Computed values

## zircon-type ScVO4 (I41/amd)
MVS results
theoretical widest band gap in the vicinity of the Fermi level: 3.173 eV
theoretical occupied-unoccupied gap: 3.173 eV
measured: optical gap 3.49 eV (77 K, lowest band of the luminescence excitation spectrum)